Simulation summary

formula & observed & functional & cell volume per atom [Å^3/atom] \\
\hline
walstromite (BaCa$_2$Si$_3$O$_9$) & volume = 13.20 Å³/atom (diffraction) & DFT (r2SCAN) & 13.3 \\